Compound, Space group, Case, Functional, Result, experimental value
Zn3P2, Pn-3m, -, PBE+D3(BJ), formation energy 0.0 eV/atom, "Zn3P2 (P42/nmc): formation enthalpy -0.33 eV/atom (298 K, thermochemical tables)"
rock-salt TiN, -, at 9 GPa, DFT-PBEsol, volume 9 Å³/atom, TiN (Fm-3m) at ambient pressure: volume 9.51 Å³/atom (diffraction)